First-principles data

Compound  Space group  Case  Theory  V/N [Å³ per atom]  measured
Pb3Zr2S7  I4/mmm  -  PBEsol  24  -
ordered Sn₀.₅Ge₀.₅  C2/m, #12  -  PBEsol  23  -
Pt₅InSi  P4/mmm, #123  -  PBE  16  -
BaSrOSe  P4/mmm, #123  -  vdW-DF-C09  27  -
LaIr₃Si₂  P6/mmm, #191  biaxial ε∥ = -3%, (0001) plane  r2SCAN  16  -
ordered Mg₀.₂Zn₀.₈O  R3m, #160  biaxial ε∥ = -1%, (101̄0) plane  PBEsol  12  -
ordered HgS₀.₇₅Te₀.₂₅  I4̄2m, #121  biaxial ε∥ = -1.2%, (001) plane  PBEsol  27  -
TaNbW₂Se₈  P6̄m2, #187  -  vdW-DF-C09  21  -
ordered Si₀.₅Ge₀.₂₅Sn₀.₂₅  R3m, #160  under uniaxial strain of -1% in the [112̄0] direction  PBE  25  -
ScTe  Fm-3m  -  PET-MAD-S 1.6 (machine-learned potential)  25  ScTe (P63/mmc): volume = 24.71 Å³/atom (293 K, diffraction)
B2 CoGa  Pm3̄m, #221  under uniaxial strain of -3.6% in the [110] direction  PBE  12  unstrained CoGa (Pm-3m): volume = 11.92 Å³/atom (diffraction)
copper antimony disulphide  R3̄m, #166  -  PBEsol  18  CuSbS2 (Pnma): volume = 20.69 Å³/atom (diffraction)
ordered In₀.₅Al₀.₅P  P3m1, #156  -  GFN1-xTB (tight binding)  24  -
PbZnTe2  R3m  -  MACE-MPA-0 (machine-learned potential)  38  -
CdMg₂O₃  Cm, #8  -  PBE  14  -
Ag2CuSn  P21/m  -  r2SCAN  17  -
In₄Ga₄SSe₇  Pm, #6  under uniaxial strain of +1.2% in the [010] direction  CHGNet 0.3.0+D3(BJ) (machine-learned potential)  26  -
WReO6  P4/mmm  at 9 GPa  PET-MAD-S 1.6 (machine-learned potential)  13  -
TaV₂N₃  P6̄m2, #187  -  PBE  9  -
ScInAlN₃  Imm2, #44  -  PBEsol  11  -
MoMn₅Ir₂  Amm2, #38  biaxial ε∥ = -1.6%, (010) plane  MACE-MPA-0 (machine-learned potential)  12  -
zinc silicon nitride  R3̄m, #166  -  PBEsol  9  -
TaVO5  Cmcm  at 6 GPa  rev-vdW-DF2  15  TaVO5 (Pnma) at ambient pressure: volume = 16.19 Å³/atom (diffraction)
aluminium antimonide  -  -  PBE  30  volume = 28.86 Å³/atom (diffraction)